Calculations on wurtzite AlN [P63mc] (-2.25% biaxial strain in the (0001) plane) with PBEsol (remark: without LO-TO splitting) yield a highest optical phonon frequency at Γ of 735 cm⁻¹. Experiment gives AlN (F-43m) a highest zone-centre phonon of 646 cm⁻¹ (film, infrared spectroscopic ellipsometry).